Computed values

We ran LDA on monoclinic Na2H2OS (Pm) (uniaxial strain ∥ [001]: -0.8%) and found that its volume is 13 Å³/atom. When AlCu (P3m1) is calculated with PBEsol, the volume is 14 Å³/atom. Measurements on AlCu (C2/m) find a volume of 14.03 Å³/atom (diffraction). When tetragonal LiLaSb2 (P4/nmm) ((001) biaxial strain, ε = -2.25%) is calculated with PBEsol, the volume is 25 Å³/atom. When hexagonal BaTiO3 (uniaxial strain ∥ [0001]: +2%) is calculated with rigid-ion Morse (force field), the volume is 13 Å³/atom. Measurements on unstrained BaTiO3 (P63/mmc) find a volume of 13.21 Å³/atom (296 K, diffraction). When rhombohedral ordered AlAs0.5Sb0.5 (R3m) is calculated with PBEsol, the volume is 26 Å³/atom. We ran PBEsol on trigonal CSi3 (P3m1) and found that its volume is 14 Å³/atom. When γ-TiCu (P4/nmm) is calculated with PBE, the volume is 14 Å³/atom. Measurements on TiCu (P4/nmm) find a volume of 14.22 Å³/atom (diffraction). When silver subfluoride (Ag2F) is calculated with PBEsol, the volume is 14 Å³/atom. In the lab, it shows a volume of 14.56 Å³/atom (diffraction). When tetragonal TiCo2Al (P4/mmm) (uniaxial strain ∥ [001]: -3%) is calculated with PBEsol, the volume is 12 Å³/atom. We ran PBE+D3(BJ) on Sc8Se3Te (P3m1) and found that its volume is 23 Å³/atom. When cubic CeMg (Pm-3m) (uniaxial strain ∥ [001]: +2.4%) is calculated with PW91, the volume is 28 Å³/atom. As measured, unstrained CeMg (Pm-3m) has a volume of 29.61 Å³/atom (diffraction). We ran SevenNet-l3i5 (machine-learned potential) on HfCrN2 (P-6) and found that its volume is 11 Å³/atom. When α-Al2O3 is calculated with LDA, the volume is 8 Å³/atom. When it is measured, the volume is 8.48 Å³/atom (diffraction). We ran PBE on TiMn2 Laves phase ((0001) biaxial strain, ε = -1%) and found that its volume is 12 Å³/atom. When unstrained TiMn2 (P63/mmc) is measured, the volume is 13.38 Å³/atom (diffraction). We ran PBE+D3(BJ) on tetragonal CaSn2ZnO4 (I4mm) and found that its volume is 18 Å³/atom. When trigonal ZrSSe (P3m1) is calculated with PBE+D3(BJ), the volume is 23 Å³/atom. We ran SevenNet-0 (machine-learned potential) on hexagonal PbTaTe3 (P6_3/mmc) (under an applied pressure of 1 GPa) (remark: doubtful: it relaxed to a cell whose proportions differ from the given one's by over 8%) and found that its volume is 30 Å³/atom. We ran PBEsol on B2 AlIr (Pm-3m) and found that its volume is 13 Å³/atom. We ran PBEsol on monoclinic HfSn3O8 (C2/m) and found that its volume is 12 Å³/atom. When tetragonal ordered Hf0.5Ti0.5O2 (P4/nbm) (initialized in the P4/nbm phase) is calculated with PBE, the volume is 11 Å³/atom. When cubic GaN (under an applied pressure of 4 GPa) is calculated with r2SCAN, the volume is 11 Å³/atom. Measurements on GaN (P63mc) at ambient pressure find a volume of 11.52 Å³/atom (diffraction). When Pt4Pd (C2/m) (+0.5% biaxial strain in the (001) plane) is calculated with MACE-MPA-0 (machine-learned potential), the volume is 16 Å³/atom. When orthorhombic ordered Sn0.5Ge0.5Te2 (Cmc2_1) ((010) biaxial strain, ε = +1.5%) is calculated with rev-vdW-DF2, the volume is 31 Å³/atom. When 2H delafossite CuGaO2 is calculated with r2SCAN, the volume is 11 Å³/atom. In experiments on CuGaO2 (R-3m), the volume is 11.32 Å³/atom (diffraction).